r²SCAN+SOC run on Mg3Pd (P63/mmc), (11-20)-oriented surface, 9.2 Å slab (remark: doubtful: it includes the strain energy of another functional's geometry) finished: surface energy per unit area = 0.94 J/m^2
vdW-DF-C09 run on Hg19Rb5 (I4/m), neutral interstitial Hg, 24-atom host supercell finished: average DOS within approximately ±0.4 eV of the Fermi level = 0.357 states/eV per atom
r2SCAN run on Cd5S2Se3 (Imm2), (1 0 0)-oriented surface, 6.3 Å slab finished: surface energy per unit area = 0.42 J/m^2
HSE06 run on Cd3Mg2STe4 (Cm), (0 1 0)-oriented surface, 6.7 Å slab finished: mean nearest-neighbour (NN) spacing = 2.647 Å, film thickness measured between the outermost atomic centers = 5.029 Å, minimum interatomic distance = 2.422 Å
vdW-DF-cx run on Ba3Zn4Si4 (C2/m), Al substituting for Zn (4-fold site), 1 in 12 finished: average DOS within approximately ±0.4 eV of the Fermi level = 0.352 states/eV per atom
PBEsol+DMFT run on CuF6Ge (P-1) finished: largest lasting magnetic moment of any d shell in the paramagnetic regime = 0.970 Bohr magnetons, maximum equal-time d-shell moment = 0.987 Bohr magnetons
PBEsol run on zinc-blende HgSe (F-43m), Cr substitutional on Hg, 1/16 substitution finished: substitution energy = 0.67 eV
LDA run on TiV3 (Cmcm), (0 0 1)-oriented surface, 8.4 Å slab finished: average DOS within approximately ±0.2 eV of the Fermi level = 1.602 states/eV per atom
r2SCAN run on Au2Nb (Cmcm), (0 0 1)-oriented surface, 9.6 Å slab (remark: doubtful: the cells may differ in a second way, such as a distortion that only some of them made, so their differences needn't come from the stated change) finished: surface energy per unit area = 1.07 J/m^2
r²SCAN+rVV10 run on BaCaPb (P4/nmm) finished: ΔEf = -0.77 eV per atom
SCAN+rVV10 run on K2HgCl4 (C2/m), (001) surface, 20.6 Å film finished: theoretical band gap = 3.00 eV
HISS run on NiSi2Zr (Cmcm), (0 0 1)-oriented surface, 3.8 Å slab finished: average DOS within approximately ±0.2 eV of the Fermi level = 0.360 states/eV per atom
HSE06 run on L12 FeNi3 (Pm-3m), Re substitutional on Ni, 1/24 substitution finished: average DOS within approximately ±0.4 eV of the Fermi level = 0.215 states/eV per atom, spin polarization ratio near the Fermi energy = 20.50 %, largest atomic spin magnetic moment = 3.521 Bohr magnetons
rVV10 run on As4Au4Bi3Pd4SbSr4 (I4mm) finished: average DOS within approximately ±0.4 eV of the Fermi level = 0.431 states/eV per atom
PBEsol run on Cl6KRbZr (I-4) finished: volumetric mass density = 2.768 g cm⁻³, mean nearest-neighbour (NN) spacing = 2.646 Å, a-axis lattice constant = 7.045 Å, unit cell dimension c = 10.36 Å, average distance from K to its 8 nearest neighbors = 3.388 Å, average distance from Rb to its 8 nearest neighbors = 3.435 Å
HSEsol run on CHfNNb (P3m1) finished: average DOS within approximately ±0.4 eV of the Fermi level = 0.250 states/eV per atom
HSE06 run on AgFSrTe (P4/nmm) (remark: doubtful: two programs disagree under PBEsol) finished: unit cell dimension c = 9.703 Å; vs observed: c = 9.595 Å
HSE06 run on BiBr6CdRb (P312) finished: ΔEf = -1.19 eV per atom
r2SCAN run on IrLaZn (P-6m2), (11-20)-oriented surface, 4.3 Å slab (remark: doubtful) finished: average DOS within approximately ±0.2 eV of the Fermi level = 0.371 states/eV per atom
HSE06 run on SnGe3 (R-3), (10-10) surface, 9.0 Å film (remark: doubtful: it includes the strain energy of another functional's geometry) finished: surface energy per unit area = 0.57 J/m^2
PET-OMat-S (machine-learned potential) run on PbSrHfS4 (Cmmm) finished: volume = 26.0 Å3/atom
rVV10 run on In3Ga3S2Se4 (P3m1), neutral Ga vacancy (site 2 of 3), 36-atom cell (remark: doubtful: the moment doesn't fit the electron count, so bands are partly filled on this k-mesh) finished: M_tot per cell = 0.592 Bohr magnetons, largest atomic spin magnetic moment = 0.046 Bohr magnetons
HSE06 run on Ba3Hf2O9Y (P-3m1) finished: K0 = 142 GPa
PBEsol run on AsIn5Sb4 (R-3m) (remark: without LO-TO splitting) finished: ω_max(Γ) = 122 1/cm